{"formula": "CuPt-ordered Al0.5Ga0.5As", "xc": "DFT (PBE)", "formation energy [eV per atom]": -0.42}
{"formula": "In3AlAs4", "sg": "R3m", "case": "+0.75% biaxial strain in the (0001) plane", "xc": "DFT (PBEsol)", "energy relative to the unstrained cell [meV/atom]": 1.164, "mean in-plane stress, positive in tension [GPa]": 0.893}
{"formula": "YSc2In2N5", "sg": "I4/mmm, no. 139", "xc": "SevenNet-l3i5 (machine-learned potential)", "energy relative to the I4mm order [meV/atom]": -12.40}
{"formula": "Ti3V2CN4", "sg": "R3m", "xc": "DFT (PBEsol)", "volume [Å³ per atom]": 9.0}
{"formula": "rock-salt NaBr", "sg": "Fm-3m", "xc": "HSE06@PBE", "computed smallest direct gap [eV]": 5.321, "measured": "optical gap = 6.7 eV (lowest absorption peak)"}
{"formula": "BiMnO3 (bismuth manganite)", "sg": "Pm-3m, no. 221", "xc": "rev-vdW-DF2", "spin polarisation near the Fermi level [%]": -28.86, "largest spin moment on one atom [μB]": 3.377, "energy relative to the R3m structure [meV/atom]": 72.53, "measured": "BiMnO3 (monoclinic perovskite, C2): ordered moment = 3.2 μB (for Mn, 20 K, neutron powder diffraction)"}
{"formula": "BaPbSn2O6", "sg": "P4/mmm, no. 123", "xc": "r2SCAN meta-GGA", "density [g/cm³]": 8.118, "mean distance to the nearest neighbour [Å]": 2.219, "lattice constant a [Å]": 4.109, "lattice constant c [Å]": 8.211, "mean distance from the Pb site to its 12 nearest neighbours [Å]": 2.894}
{"formula": "Hg2TiMnO6", "sg": "P4/mmm, no. 123", "xc": "PBE+U", "computed band gap [eV]": 0.00}
{"formula": "ZrTa7Si8", "sg": "Pmmm, no. 47", "xc": "PET-MAD-S 1.6 (machine-learned potential)", "volume [Å³ per atom]": 16.0}
{"formula": "SnSb2Te4", "sg": "R-3m, no. 166", "case": "under uniaxial strain of -3.6% in the [11-20] direction, other dimensions fixed", "xc": "rev-vdW-DF2", "mean distance to the nearest neighbour [Å]": 3.044, "shortest distance from Te to its first shell of neighbours [Å]": 2.992, "longest distance from Te to its first shell of neighbours [Å]": 3.187}
{"formula": "TaV4N5", "sg": "R-3m, no. 166", "case": "P = 8 GPa", "xc": "DFT (PBEsol)", "density of states within about 0.2 eV of the Fermi level [states/eV per atom]": 0.710}
{"formula": "HfIrSi2", "sg": "Pmma", "xc": "r2SCAN meta-GGA", "density of states within about 0.2 eV of the Fermi level [states/eV per atom]": 0.511}
{"formula": "Al2B2N3Sb", "sg": "Amm2", "case": "at 4 GPa", "xc": "DFT (PBE)", "volume [Å³ per atom]": 13.8}
{"formula": "SnGe3", "sg": "P63mc", "case": "+3% uniaxial strain along [0001]", "xc": "PET-OMat-S (machine-learned potential)", "volume [Å³ per atom]": 27.6}
{"formula": "Cd2PbSSe2", "sg": "I-4m2, no. 119", "xc": "DFT-LDA", "remark": "doubtful", "hole mass (harmonic mean over directions) [m_e]": 1.045}
{"formula": "Hf3NbO8", "sg": "P-4m2, no. 115", "case": "-1% biaxial strain parallel to (001)", "xc": "DFT (PBE)", "strain normal to the (001) plane [%]": 0.528}